With MACE-MPA-0 (machine-learned potential), we obtain for Zn2AgAu2Ca in P-3m1 (-2% biaxial strain in the (0001) plane) an atomic volume of 19.6 Å3/atom.

Calculations on Pt2Mo in Immm (-2% uniaxial strain along [010]) with PBEsol yield an atomic volume of 14.8 Å3/atom. Experimentally, unstrained Pt2Mo (Immm) has a volume of 14.77 Å³/atom (diffraction).

With PET-MAD-S 1.6 (machine-learned potential), we obtain for NbZrCSi in P-3m1 an atomic volume of 15.0 Å3/atom.

Calculations on ordered ZrIn0.5Al0.5 in P4/mmm with r2SCAN+SOC yield an atomic volume of 20.6 Å3/atom.

Calculations on ordered Ba2Si0.5Ge0.5O4 in Pmn2_1 with PBEsol yield an atomic volume of 16.1 Å3/atom.

Calculations on AlRu2Sc3 in P4/mmm with HSE06 yield an atomic volume of 17.3 Å3/atom.

With HSE06, we obtain for PtRh2Ir in I-4m2 an atomic volume of 14.0 Å3/atom.

With PET-OMat-S (machine-learned potential), we obtain for BaLiSb in P6_3/mmc an atomic volume of 32.4 Å3/atom. In experiments on it, the volume is 31.22 Å³/atom (293 K, diffraction).

With PBEsol, we obtain for SnHfS4 in I-4 an atomic volume of 27.8 Å3/atom.

Calculations on CdZn3O2SeS in P1 with r²SCAN yield an atomic volume of 16.9 Å3/atom.

Calculations on In6P3SbAs2 in C2/m with HSE06 yield an atomic volume of 22.6 Å3/atom.

Calculations on Al3GaN3P in Cm (-1.5% biaxial strain in the (010) plane) with r²SCAN yield an atomic volume of 12.6 Å3/atom.